Computed values

Crystal; Case; experimental value; Theory; Volume [Å³/atom]
bromellite (BeO); uniaxial strain ∥ [11-20]: +2%; unstrained BeO (P63mc): volume = 6.90 Å³/atom (diffraction); MACE-MPA-0 (machine-learned potential); 7.2